DFT results

At the r2SCAN+D3(BJ) level, MoVS3Se (P3m1) shows an atomic volume of 18.2 A^3/atom. According to r2SCAN+SOC, ScZr2N3 (P-3m1) has an atomic volume of 11.8 A^3/atom. At the HISS+SOC level, SnHgS2 (P-3m1) shows an atomic volume of 27.2 A^3/atom. At the DFT-LDA level, rock-salt cadmium monoxide (-1.6% uniaxial strain along [001]) shows an atomic volume of 12.5 A^3/atom. Experimentally, unstrained CdO (Fm-3m) has a volume of 12.94 Å³/atom (diffraction). At the PET-OMat-S (machine-learned potential) level, tantalum digermanide (I4/mcm) shows an atomic volume of 18.3 A^3/atom. Experimentally, TaGe2 (P6222) has a volume of 15.79 Å³/atom (diffraction). At the r2SCAN meta-GGA level, MgWS4 (P2/c) shows an atomic volume of 20.5 A^3/atom. According to GGA-PBEsol, Ca4Pt (Pm-3m) has an atomic volume of 35.0 A^3/atom. According to r2SCAN+D3(BJ), SrHN (Cmcm) has an atomic volume of 14.7 A^3/atom. At the GGA-PBEsol level, CdCu2GeTeSe3 (Cm) shows an atomic volume of 23.9 A^3/atom. At the DFT-LDA level, Ti4CuInC2 (P-6m2) shows an atomic volume of 13.3 A^3/atom. At the r2SCAN meta-GGA level, SrMg2Ti2O7 (Imm2) shows an atomic volume of 11.1 A^3/atom. According to AM05, HfInN2 (P4/mmm) has an atomic volume of 12.2 A^3/atom. According to HSEsol, Cd3ZnSe4 (R3m) has an atomic volume of 26.5 A^3/atom. According to GGA-PBEsol, SrCaAgP (F-43m) has an atomic volume of 24.1 A^3/atom. According to PET-OMat-S+D3(BJ) (machine-learned potential), BClBrI (P21/m) (at 1 GPa) has an atomic volume of 29.1 A^3/atom. At the MACE-MPA-0 (machine-learned potential) level, Mn2Co3Al (Cmmm) (+1.5% biaxial strain in the (100) plane) shows an atomic volume of 12.0 A^3/atom. According to DFT-LDA, Ba2CN2Br2 (C2/m) has an atomic volume of 24.6 A^3/atom. At the SevenNet-0 (machine-learned potential) level, ZrPtNiCu (Pmmm) shows an atomic volume of 15.2 A^3/atom. According to N12, Ti3C2P (P63/mmc) has an atomic volume of 11.1 A^3/atom. At the SG4 level, HgCu4 (I4/m) (-1% uniaxial strain along [110]) shows an atomic volume of 13.1 A^3/atom. According to HSE06 hybrid DFT, Mg4Zn3HgAs4 (P1) has an atomic volume of 21.4 A^3/atom. According to PET-OMat-S (machine-learned potential), InAlGaP2Sb (Cm) has an atomic volume of 25.6 A^3/atom. According to r2SCAN+SOC, Sr2Au (Pnnm) has an atomic volume of 41.4 A^3/atom. At the GGA-PBEsol level, SnSi2Ge4C (Pm) shows an atomic volume of 20.0 A^3/atom.